| compound | symmetry | case | method | calculated direct gap E_g,dir [eV] | experiment |
|---|---|---|---|---|---|
| Ba2PSbO6 | Fm-3m | - | HSE06@PBE | 4.272 | - |
| potassium metaniobate | Pm3̄m | uniaxially strained by +1.2% along [111] | HSE03 | 3.043 | - |
| CuAu-ordered GaAs₀.₅Sb₀.₅ | P4̄m2 | - | r2SCAN | 0.315 | GaAs0.5Sb0.5 (alloy, F-43m): band gap 0.81 eV |
| CdCl2 | Pnnm | on the lattice of CaCl2 | PBE | 2.193 | unstrained CdCl2 (R-3m): band gap 6.4 eV (single crystal, near-normal-incidence reflectance) |
| gamma-trisilicon tetranitride | - | ε_biax = +2.4% in the (001) plane | HSE06@PBE | 4.236 | unstrained Si3N4 (Fd-3m): band gap 5.05 eV |
| dibismuth triselenide | Pnma | at a pressure of 1.5 GPa | HSE06 | 1.352 | Bi2Se3 (rhombohedral, R-3m) at ambient pressure: band gap 0.3 eV (single crystal) |
| InGaY2N4 | P-42m | +1.5% biaxial strain in the (100) plane | PBE0@PBE | 2.214 | - |
| PbHfTa2Se8 | Cm | - | HSE06 | 1.146 | - |
| scheelite SrWO4 | I41/a | at 10 GPa | PBEsol | 4.424 | - |
| AlB₅N₆ | Amm2 | - | LDA | 2.868 | - |
| ordered W₀.₇₅Mo₀.₂₅S₂ | Pmm2 | ε_biax = -0.5% in the (010) plane | HSE06@PBE | 1.919 | W0.75Mo0.25S2 (alloy, P63/mmc): band gap 2.27 eV (1 layer, 300 K, scanning tunnelling spectroscopy) |
| YLuO3 | P3m1 | - | r2SCAN | 4.843 | - |
| SiSSe | P3m1 | in the unit cell of GeSSe | HSE06 | 2.164 | - |
| ordered Sc₀.₃₇₅Ga₀.₁₂₅Al₀.₅N | R3̄m | - | revTPSS | 1.345 | - |
| ZnGeN2 | R3m | - | HSEsol | 0.240 | ZnGeN2 (Pna21): band gap 3.4 eV (direct) |
| Al₄GaScN₆ | Cm | in the unit cell of ScInAl₄N₆ | PBE0 | 5.234 | - |
| InSc₂YN₄ | P2/m | ε_biax = +2.4% in the (001) plane | HSE06 | 1.814 | - |
| ordered Cd₀.₂₅Mg₀.₇₅O | P4̄m2 | - | PBE0@PBE | 3.910 | - |
| SnCd₃In₂O₈ | Cm | - | mBJ | 2.026 | - |
| In₂GeSiO₇ | Cm | biaxially strained by -2.25% in the (001) plane, cell otherwise fixed | PBEsol | 2.911 | - |
| AlScLa₂O₆ | I4/m | ε_biax = +1.6% in the (001) plane | HSE06 | 5.133 | - |
| fluorite TiO2 | Fm-3m | - | PBE+U | 2.170 | TiO2 (anatase, I41/amd): smallest direct gap 3.5 eV |
| ordered Sn₀.₇₅Si₀.₂₅O₂ | Cmmm | uniaxially strained by +2% along [001] | HSE06@PBE | 2.585 | - |
| ilmenite sodium metaantimonate | - | ε_biax = +2.4% in the (0001) plane | HSE06@PBE | 3.995 | unstrained NaSbO3 (ilmenite, R-3): band gap 3.6 eV |